When YAg2 in I4/mmm is calculated with PET-OMAD-S (machine-learned potential), the E_f is -0.34 eV atom⁻¹. Measurements on it find a formation enthalpy of -79.8 kJ/mol, or -0.2757 eV/atom (high-temperature direct synthesis calorimetry).